Simulation summary

Q: What does r2SCAN+rVV10 give for MgGeN2 (I-42d)?
A: The modulus of rigidity is 86 GPa and the modulus of elasticity is 220 GPa.

Task: estimate the r2SCAN result for the (001) surface of BaLa3Sc2Mg2Ge4H3 (P4/nmm).
Answer: work function Φ 1.75 eV

Q: What does r2SCAN give for monoclinic Sr₇AuTa₃₂O₈₈ (#5)?
A: The volume per atom is 13.1 Å³/atom.

Task: estimate the r2SCAN result for Ag20Bi3RuF32 (I-4).
Answer: energy separation to the next conduction band at the CBM 0.62 eV, minimum energy separation to the next conduction band for states near the CBM 0.23 eV, splitting between the spin-up and spin-down conduction band minima 0.20 eV, lowest hole effective mass in any crystal direction 21.81 m_0, splitting between the top two valence bands at the VBM 0.00 eV and minimum VB1–VB2 splitting over states near the VBM 0.00 eV

Task: estimate the r2SCAN+rVV10 result for hexagonal KCu₂Au₃ (20-21) (#191).
Answer: surface formation energy 1.03 J m⁻²

Task: estimate the r2SCAN+rVV10 result for trigonal Pt₂Ga₃ (#164).
Answer: E_f -0.63 eV per atom

Q: What does HSE06 give for half-Heusler ScPdSb (#216)?
A: The calculated band gap Eg is 0.47 eV.
In the lab, it shows a band gap of 0.23 eV.

Task: estimate the r2SCAN result for cubic CoNi₃Si₈ (100) (#221) (ISPIN = 1).
Answer: work function Φ 4.64 eV

Q: What does r2SCAN+rVV10 give for cubic zinc thioindate (#227)?
A: The volume per atom is 21.3 Å³/atom.
When it is measured, the volume is 21.21 Å³/atom (diffraction).

Q: What does r2SCAN give for orthorhombic FeIrSi (001) (#62)?
A: The work function Φ is 4.71 eV.

Task: estimate the r2SCAN+rVV10 result for monoclinic Sr₂₀Ag₃₃ (#8).
Answer: magnetic moment per atom 0.00 μB/atom

Task: estimate the r2SCAN, against HSE06's band edges result for interstitial H in AgCuBeSiTe4 (I-4).
Answer: donor ionisation energy (EC − ED) 0.79 eV, acceptor ionization energy 0.53 eV, depth of the defect's deepest level from the nearer band edge 0.53 eV and E_f(H_i⁺, EF = E_VBM) 1.29 eV

Task: estimate the r2SCAN+rVV10 result for monoclinic AgMg₃PdVO₄(PO₄)₂ (#15).
Answer: magnetic moment per atom 0.00 μB/atom

Q: What does HSE06 give for orthorhombic YWO₄ (#65)?
A: The calculated band gap Eg is 2.07 eV.

Task: estimate the HSE06 result for monoclinic Eu₂MoO₆ (#15).
Answer: calculated min. direct gap 2.12 eV

Task: estimate the PBEsol result for Zr3N4 (R-3m).
Answer: modulus of rigidity 81 GPa and modulus of elasticity 217 GPa
Measurements on Zr3N4 (Pnma) find a Young's modulus of 171.5 GPa (film, mean of five paired hardness and modulus readings).